crystal; space group; case; theory; remark; result; measured
LuGa3; Pm-3m; (111) facet, slab thickness = 9.6 Å; r2SCAN; -; computed band gap 0.00 eV; bulk LuGa3 (Pm-3m): band gap = 0 eV (a metal, no gap)
K2AgAs; Cmcm; -; PET-OMAD-S+D3(BJ) (machine-learned potential); -; V/N 26.6 Å3/atom; K2AgAs (C2221): volume = 29.86 Å³/atom (diffraction)
HfO2; Pca21; (100) surface, 5.3 Å film; PBE; doubtful: the cells may differ in a second way, such as a distortion that only some of them made, so their differences needn't come from the stated change; computed band gap 4.05 eV; bulk HfO2 (phase not stated): band gap = 5.65 eV (300 K)
TaNbS3Se; P3m1; -; r2SCAN+rVV10; doubtful; DOS within ~0.4 eV of E_F 0.630 states/eV per atom; -
PdNiSi2; Pmc21; -; PBE; -; V/N 13.6 Å3/atom; -
cobalt tetraboride (CoB4); Pnnm; (010) facet, slab thickness = 10.6 Å; PBE; -; computed band gap 0.00 eV; -
Hf2TiC3; Immm; (010) facet, slab thickness = 4.5 Å; WC; doubtful: it includes the strain energy of another functional's geometry; γ_surf 2.06 J/m^2; -
MnTi2O4; Fd-3m; -; PBEsol; -; "DOS within ~0.4 eV of E_F 0.518 states/eV per atom; spin polarization near E_F -33.94 %; largest on-site spin moment 4.076 μB"; -
RbKCl2; R-3m; (11-20) surface, 9.0 Å film; PBE; -; IP 5.58 eV; -
Cd5S3SeTe; Cm; neutral Se-on-S antisite (SeS) (site 2 of 3), 30-atom cell, chemical potentials of the pure elements; r2SCAN+SOC; doubtful: it includes the strain energy of another functional's geometry; defect formation energy 0.15 eV; -
gamma-molybdenum monocarbide; P-6m2; (11-20) facet, slab thickness = 7.2 Å; PBEsol; -; γ_surf 3.73 J/m^2; -
Li2Ga2Se3S; Cm; -; PBEsol; -; "average distance from S to its 4 nearest neighbors 2.466 Å; average distance from Se to its 4 nearest neighbors 2.430 Å"; -
K2RbBi; Fm-3m; -; LDA; -; formation enthalpy -0.46 eV atom⁻¹; -
Hf2ZrSe3S3; -; 2D slab; WC; -; computed band gap 0.69 eV; -
Al8N5P3; P3m1; Al-site Pb (PbAl) (site 5 of 8), Pb doping level: 12.5%; PBE; -; "average of the 4 shortest interatomic distances from the doping site 2.609 Å; relative change in volume per atom 12.74 %"; -
Mo3S4Te2; -; neutral S-site vacancy (VS) (site 3 of 4) in a sheet, supercell of 27 atoms; HSE06; doubtful; electron affinity χ 3.50 eV; -
ZrSiC2; R3m; (11-20) surface, 9.9 Å film; HSE06@PBE; -; computed direct band gap 1.628 eV; -
W2MoS4Se2; -; 2D slab; revTPSS; -; hole effective mass m_h* harmonically averaged over directions 0.494 mₑ; -
CoNiAl2; P21; (001) facet, slab thickness = 13.7 Å; r2SCAN; -; γ_surf 2.70 J/m^2; -
Hg3Zn5Se8; Pm; -; PBE; -; "lattice parameter along the a axis 7.268 Å; lattice parameter b 4.182 Å; c 13.98 Å; β (conventional cell) 99.87 deg"; -
elemental silicon (Si); -; -; PBE; -; V/N 20.4 Å3/atom; volume = 20.02 Å³/atom (diffraction)
WZ indium monophosphide; -; (10-10) facet, slab thickness = 14.6 Å; PBEsol; -; electron affinity χ 4.38 eV; InP (zinc blende, F-43m): electron affinity = 4.38 eV (300 K)
HfZr3N4; Imm2; N-site Cl (ClN) (next to 2 Hf and 4 Zr), Cl doping level: 25%; PBEsol; -; DOS within ~0.4 eV of E_F 0.395 states/eV per atom; -
MgAu2TiGe2; R3m; (11-20) surface, 6.4 Å film; RPBE; -; electron affinity χ 4.22 eV; -
Bi3SbTe6; Pm; sheet, 2 layers; PBE+D3; doubtful; electron affinity χ 4.40 eV; -
ThRhSi3; I4mm; (100) surface, 6.4 Å film; r2SCAN; -; DOS within ~0.2 eV of E_F 0.486 states/eV per atom; -
BiSbSeTe2; -; 2D slab; LDA; doubtful; IP 5.62 eV; -
BaCd2P2; P-3m1; (10-11) surface, 3.4 Å film; RPBE; doubtful: it includes the strain energy of another functional's geometry; γ_surf 0.33 J/m^2; -
RuCuAl4; I422; -; r2SCAN+SOC; -; computed band gap 0.00 eV; -
Sn3S4Se2; Cm; 2D slab, 1 layer thick; PET-OMat-S+D3(BJ) (machine-learned potential); -; formation enthalpy -0.40 eV atom⁻¹; -
3R-molybdenum(IV) selenide; -; 2D slab, thickness of 5 layers; PBE+D3(BJ); -; computed direct band gap 1.264 eV; bulk MoSe2 (P63/mmc): smallest direct gap = 1.54 eV (spectroscopic ellipsometry)
bismuth sulphide (Bi2S3); -; 2D slab; LAK; -; computed band gap 1.74 eV; -